{"compound": "Ba2InO", "space_group": "Cmcm", "method": "r2SCAN+rVV10, from the optical spectrum", "plasma frequency of the conduction electrons [eV]": 2.54}
{"compound": "hexagonal Mn₃Pt", "space_group": "P6₃/mmc", "method": "r2SCAN, from the optical spectrum", "plasma frequency of the conduction electrons [eV]": 3.63}
{"compound": "rhombohedral Y₃N₂F₂", "space_group": "R3̄m", "method": "r2SCAN+D4, from the optical spectrum", "plasma frequency of the conduction electrons [eV]": 3.62}
{"compound": "cubic Li₂MgGa", "space_group": "F4̄3m", "method": "r2SCAN, from the optical spectrum", "plasma frequency of the conduction electrons [eV]": 6.42}
{"compound": "rhombohedral Si₁₃C₁₂N", "space_group": "R3", "method": "r2SCAN, from the optical spectrum", "plasma frequency of the conduction electrons [eV]": 2.96}
{"compound": "cubic CaHf₃N₄", "space_group": "Pm3̄m", "method": "r2SCAN, from the optical spectrum", "plasma frequency of the conduction electrons [eV]": 6.53}
{"compound": "CuZnSe2", "space_group": "R3m", "method": "r2SCAN, from the optical spectrum", "plasma frequency of the conduction electrons [eV]": 2.58}
{"compound": "orthorhombic Ca₂GeSi", "space_group": "Amm2", "method": "r2SCAN, from the optical spectrum", "plasma frequency of the conduction electrons [eV]": 2.75}
{"compound": "spinel LiTi2O4", "space_group": "Fd-3m", "method": "r2SCAN, from the optical spectrum", "plasma frequency of the conduction electrons [eV]": 2.18}
{"compound": "orthorhombic IrTe₂ (iridium ditelluride)", "space_group": "Pnnm", "method": "r2SCAN, from the optical spectrum", "plasma frequency of the conduction electrons [eV]": 3.94, "measured": "IrTe2 (P-3m1): plasma energy = 4.84 eV (single crystal, in the basal plane, 300 K, reflectance)"}
{"compound": "hexagonal osmium monoboride", "method": "r2SCAN, from the optical spectrum", "plasma frequency of the conduction electrons [eV]": 6.57}
{"compound": "hexagonal MgReC₂", "space_group": "P6₃/mmc", "system": "wavelength: 633, thickness: 10", "method": "r2SCAN, from the optical spectrum", "plasma frequency of the conduction electrons [eV]": 4.07}
{"compound": "VRe", "space_group": "Pm-3m", "method": "r2SCAN, from the optical spectrum", "plasma frequency of the conduction electrons [eV]": 5.47}
{"compound": "Cu7S3Cl4", "space_group": "P3m1", "method": "r2SCAN, from the optical spectrum", "plasma frequency of the conduction electrons [eV]": 2.33}
{"compound": "orthorhombic NbMo₂Al", "space_group": "Cmmm", "method": "r2SCAN, from the optical spectrum", "plasma frequency of the conduction electrons [eV]": 1.44}
{"compound": "NaZrSe2", "space_group": "I41/amd", "method": "r2SCAN, from the optical spectrum", "plasma frequency of the conduction electrons [eV]": 3.37}